Calculations on a P dopant on a Si site (site 3 of 5) in ordered Si0.5Ge0.5 [Cm] (substituted fraction x = 1/15) with GGA-PBE yield a unit-cell edge length a of 13.12 Å, a cell parameter along the b axis of 3.973 Å, a c of 9.665 Å, a mean distance between the dopant and its 4 nearest neighbours of 2.390 Å and a relative change in mean atomic volume of -0.579 %.

With r2SCAN meta-GGA, we obtain for ordered Mg0.5Cd0.5S [P4/mmm] an electron effective mass of 0.23 m₀.

With GGA-PBE, we obtain for a La dopant on a Zr site in rutile-type zirconium oxide [P42/mnm] (substituted fraction x = 1/8) (remark: doubtful: it includes the strain energy of another functional's geometry) an energy of substitution of 3.14 eV.

With PBE+D3(BJ), we obtain for WMoSe4 [Pmma] (remark: doubtful) an electron effective mass of 0.63 m₀.

Calculations on the (11-20) surface of ordered In0.8Al0.2P0.6Sb0.4 [R3m] (slab thickness = 8.6 Å) with PBE0 yield a conduction band minimum below the vacuum level of 3.41 eV.

With WC, we obtain for the (100) surface of anti-Ruddlesden–Popper Ca4As2O [I4/mmm] (4.5 Å film) a VBM depth below vacuum of 2.81 eV.

Calculations on a sheet of γ-GaSe [R3m] (2 layers) with GGA-PBE yield a conduction band minimum below the vacuum level of 4.02 eV. When GaSe (phase not stated) is measured, the electron affinity is 3.35 eV.

With r2SCAN meta-GGA, we obtain for an In dopant on a Cd site in a sheet of CdCl2 (cadmium(II) chloride) (25% In substitution) (remark: doubtful) a total magnetization of the cell of 1 Bohr magnetons and a maximum local spin moment of 0.422 Bohr magnetons.

Calculations on B2 iron rhodium [Pm-3m] with GGA-PBE yield a magnetic moment of 2.12 μB per atom. When it is measured, the saturation moment per atom is 1.85 μB (CsCl-type, polycrystal, 52.0 at.% Rh; high-temperature ferromagnetic phase, extrapolated to 0 K, magnetization).

Calculations on a (111)-oriented film of LiAu3 intermetallic (roughly 9 Å in thickness, outermost Au sites occupied by Al) with GGA-PBEsol yield a density of states within about 0.2 eV of the Fermi energy of 0.366 states/eV per atom.

Calculations on BaPbSr2Sn4O12 [P4/mmm] with MACE-MPA-0 (machine-learned potential) yield a formation energy from the elements of -2.13 eV/atom.

Calculations on Ni3PtGeSi3 [Pm] with WC yield a density of states within about 0.4 eV of the Fermi energy of 0.322 states/eV per atom.

Calculations on Al5Ga3N8 [Cm] with PET-MAD-S 1.6+D3(BJ) (machine-learned potential) yield a formation energy from the elements of -1.33 eV/atom.

With GGA-PBEsol, we obtain for the (11-20) surface of ordered Ga0.5Al0.5P0.5Sb0.5 [R3m] (slab thickness = 6.1 Å) a γ_surf of 0.70 J m⁻².

Calculations on the (10-10) surface of layered hexagonal aluminium nitride (slab thickness = 11.4 Å) with GGA-PBEsol yield a VBM depth below vacuum of 4.73 eV. When AlN (P63mc) is measured, the ionisation energy is 9.5 eV (air-exposed epitaxial film, unchanged after sputter and anneal, synchrotron ARUPS).

Calculations on the (0 1 0) surface of KAgO2 (potassium silver oxide) [P21/c] (slab thickness = 3.7 Å) with GGA-PBEsol yield an average nearest-neighbor distance of 2.119 Å, a distance between the top and bottom atomic planes of the slab of 2.704 Å and a minimum nearest-neighbour distance of 1.981 Å.

Calculations on the (1 0 0) surface of MgFeF4 (magnesium iron fluoride) [Cmmm] (slab thickness = 10.0 Å) with GGA-PBE yield a maximum local spin moment of 3.731 Bohr magnetons.

Calculations on the (10-10) surface of 2H-LiNbS2 [P63/mmc] (slab thickness = 5.8 Å) with GGA-PBE yield a VBM depth below vacuum of 4.56 eV.

Calculations on a S dopant on an As site in Al3P2As [Imm2] (11.1% S substitution) with GGA-PBEsol yield a calculated largest gap near EF of 1.300 eV and a calculated E_gap (HOMO-LUMO) of 0.000 eV.

Calculations on the (111) surface of diamond cubic Si [Fd-3m] (9.4 Å film, hydrogen-capped) with GGA-PBEsol yield a conduction band minimum below the vacuum level of 3.79 eV.

With r2SCAN+rVV10, we obtain for the (010) surface of HfTiGe2 [Amm2] (3.8 Å film) a work function φ of 4.23 eV.

Calculations on a (101) film of MnGa (about 9 Å thick ({111} on the underlying cubic axes), with Sn for the outermost Ga) with GGA-PBE yield an average nearest-neighbor distance of 2.615 Å, a thickness excluding van der Waals radii of 7.574 Å and a separation between a replacement atom and the closest atom in the rest of the thin film of 2.711 Å.

Calculations on In substituting for Mn in wolframite-type MnMoO4 [P2/c] (1 in 4) with GGA-PBEsol (remark: not the ground state) yield a calculated largest gap near EF of 0.269 eV and a calculated E_gap (HOMO-LUMO) of 0.000 eV.

Calculations on chalcopyrite copper gallium selenide [I-42d] with GGA-PBEsol yield a highest Γ-point phonon frequency of the simulation cell of 243.7 cm⁻¹.

With PET-OMat-S (machine-learned potential), we obtain for ordered Ge0.7Si0.3 [Imm2] an atomic volume of 22.7 Å³ per atom.

Calculations on YNbO4 (yttrium orthoniobate) [P21/c] with HSE06@PBE yield a calculated E_gap of 4.12 eV. In the lab, YNbO4 (monoclinic fergusonite, C2/c) shows a band gap of 4.55 eV (powder, UV-vis diffuse reflectance).

With PET-OMAD-S (machine-learned potential), we obtain for the (0 0 1) surface of rock-salt magnesia (slab thickness = 12.7 Å) a γ_surf of 0.97 J m⁻². Experiment gives the (001) surface of MgO (Fm-3m) a surface energy of 1.2 J/m² (rock-salt, (001) face).

With GGA-PBE, we obtain for GaAlNP [P3m1] a lowest Γ-point phonon frequency excluding acoustic modes (imaginary reported as negative) of 112.0 cm⁻¹.

Calculations on ilmenite magnesium metatitanate with PBE0 yield a calculated minimum direct band gap of 6.029 eV. Measurements on it find a band gap of 3.7 eV (geikielite).

With HSE06 hybrid DFT, we obtain for the (11-20) surface of InGa2SbAs2 [P3m1] (slab thickness = 6.4 Å) a calculated minimum direct band gap of 1.155 eV.

With HSE06@PBE, we obtain for Al2B3P5 [Cm] a calculated minimum direct band gap of 1.516 eV.

Calculations on ordered Hf0.5Ti0.5C [P4/mmm] with GGA-PBEsol (remark: without LO-TO splitting) yield a highest-frequency Γ mode without LO–TO splitting of 661 cm⁻¹.